Calculated properties

According to MACE-MPA-0 (machine-learned potential), bismuth tantalate [C2/c, monoclinic] has a mean atomic volume of 13.5 Å³ per atom. As measured, BiTaO4 (Pnna) has a volume of 13.72 Å³/atom (diffraction).

At the TPSS level, SnSi5 [P3m1, trigonal] (+1.2% biaxial strain in the (0001) plane) shows a mean atomic volume of 22.9 Å³ per atom.

According to GGA-PBEsol, AlInCu2O4 [Imm2, orthorhombic] (-1% biaxial strain in the (100) plane) has a mean atomic volume of 11.6 Å³ per atom.

According to PBEsol+D3, In2BAlN4 [I-4] has a mean atomic volume of 11.1 Å³ per atom.